Simulation summary

Task: estimate the r²SCAN-L result for monoclinic tantalum selenide (Ta2Se3) (P2_1/m).
Answer: atomic volume 20.5 A^3/atom

Q: What does bond-order (force field) give for zinc-blende CdTe?
A: The atomic volume is 34.1 A^3/atom.
When it is measured, the volume is 34.01 Å³/atom (diffraction).